DFT results

tetragonal Al2BP3 (space group I-4m2), uniaxial [100] strain of +1%, laterally clamped by DFT (PBEsol) => m_h* (harmonic average over directions) 0.332 mₑ, total energy per atom referenced to zero strain 0.982 meV/atom, uniaxial stress (tension positive) 1.838 GPa
LaYO3 (space group P3m1), at 3 GPa by DFT-LDA (remark: doubtful) => m_h* (harmonic average over directions) 1.113 mₑ
tetragonal GaAl2BN4 (space group I-42m) by DFT (PBE) => m_h* (harmonic average over directions) 0.609 mₑ
zinc-blende BeSe (space group F-43m), -2.25% equibiaxial strain in (001), other strain components zero by AM05 => m_h* (harmonic average over directions) 0.347 mₑ
stishovite (SiO2) (space group P42/mnm) by DFT (PBE) => m_h* (harmonic average over directions) 1.276 mₑ
CsCl-type KI by r2SCAN meta-GGA => m_h* (harmonic average over directions) 0.852 mₑ
tetragonal Rb2HgO2 (rubidium mercury oxide) (space group I4/mmm), in the Cs2HgO2 lattice by DFT (PBEsol) (remark: doubtful) => m_h* (harmonic average over directions) 2.853 mₑ
tetragonal BaO2 (space group I4/mmm), at a pressure of 2.5 GPa by DFT-LDA => m_h* (harmonic average over directions) 2.869 mₑ
rock-salt NaBr, -1.5% equibiaxial strain in (110), other strain components zero by DFT-LDA => m_h* (harmonic average over directions) 0.995 mₑ, total energy per atom referenced to zero strain 2.258 meV/atom, ⟨σ_∥⟩ (tension positive) -1.017 GPa
antifluorite Rb2Te (space group Fm-3m) by DFT (PBE) (remark: doubtful) => m_h* (harmonic average over directions) 2.400 mₑ
rhombohedral B2PSb (space group R3m), uniaxial strain ∥ [0001]: +3% by r²SCAN+D4 => m_h* (harmonic average over directions) 0.248 mₑ, total energy per atom referenced to zero strain 12.53 meV/atom, uniaxial stress (tension positive) 8.993 GPa
cubic InB3N4 (space group P-43m), ε_biax = +1.5% in the (001) plane by PBEsol+D3 => m_h* (harmonic average over directions) 1.037 mₑ
Ca3Ga3SnGe2H3 (space group R3) by DFT-LDA (remark: doubtful: the gap is so narrow that the bands may be inverted) => m_h* (harmonic average over directions) 0.171 mₑ
MgHgS2 (space group P-4m2), -1% uniaxial strain along [001] by revPBE => m_h* (harmonic average over directions) 0.399 mₑ
wurtzite ZnO, at a pressure of 4 GPa by DFT (PBEsol) => m_h* (harmonic average over directions) 0.426 mₑ, Voigt–Reuss–Hill shear modulus 36.02 GPa, Young's modulus (Voigt–Reuss–Hill average) 100.7 GPa, elastic tensor component C11 215.4 GPa, elastic tensor component C12 146.5 GPa; vs expt.: ZnO (P63mc) at ambient pressure: hole mass = 0.59 m_e (overall value); ZnO (hexagonal, P63mc) at ambient pressure: Young's modulus = 122 GPa (polycrystal, 293 K), C12 = 117.7 GPa; ZnO (wurtzite, P63mc) at ambient pressure: shear modulus = 46.3 GPa (single crystal, 298 K, Hill average from single-crystal constants, ultrasonic pulse), C11 = 206 GPa (298 K)
tetragonal PbTiO3, ε_biax = -1% in the (001) plane by r2SCAN meta-GGA => m_h* (harmonic average over directions) 0.516 mₑ, total energy per atom referenced to zero strain 0.919 meV/atom, ⟨σ_∥⟩ (tension positive) -1.100 GPa
wurtzite AlN (space group P63mc) by DFT (PBEsol) => m_h* (harmonic average over directions) 0.651 mₑ, Voigt–Reuss–Hill shear modulus 119.3 GPa, Young's modulus (Voigt–Reuss–Hill average) 299.0 GPa, elastic tensor component C11 379.9 GPa, elastic tensor component C12 137.3 GPa; vs expt.: shear modulus = 130 GPa (polycrystal, ultrasonic), Young's modulus = 310 GPa (ceramic, 99.8% pure), C11 = 410 GPa (wurtzite, 300 K), C12 = 149 GPa
α-B, ε_biax = -0.8% in the (10-10) plane by DFT-LDA => m_h* (harmonic average over directions) 0.286 mₑ; vs expt.: unstrained B (β-rhombohedral, R-3m): hole mass = 1.8 m_e
GaScInN3 (space group I4mm) by DFT (PBE) (remark: doubtful) => m_h* (harmonic average over directions) 0.598 mₑ
tetragonal MgZnO2 (magnesium zinc oxide) (space group P-4m2) by DFT (PBEsol) => m_h* (harmonic average over directions) 0.806 mₑ, Voigt–Reuss–Hill shear modulus 42.02 GPa, Young's modulus (Voigt–Reuss–Hill average) 114.0 GPa, elastic tensor component C11 213.8 GPa, elastic tensor component C12 71.33 GPa
tetragonal B2NP (space group I-42d), ε_biax = +1% in the (110) plane by vdW-DF-C09 => m_h* (harmonic average over directions) 0.638 mₑ
tetragonal Cs2SnBr4Cl2 (space group I4/mmm) by r2SCAN meta-GGA (remark: doubtful) => m_h* (harmonic average over directions) 1.184 mₑ
rhombohedral HfSiC2 (space group R3m), uniaxial strain ∥ [0001]: +2% by DFT (PBEsol) (remark: doubtful) => m_h* (harmonic average over directions) 1.153 mₑ
tetragonal Na2HgO2 (sodium mercury oxide) (space group I4/mmm), ε_biax = -1.5% in the (001) plane by PBE+D3 (remark: doubtful) => m_h* (harmonic average over directions) 1.887 mₑ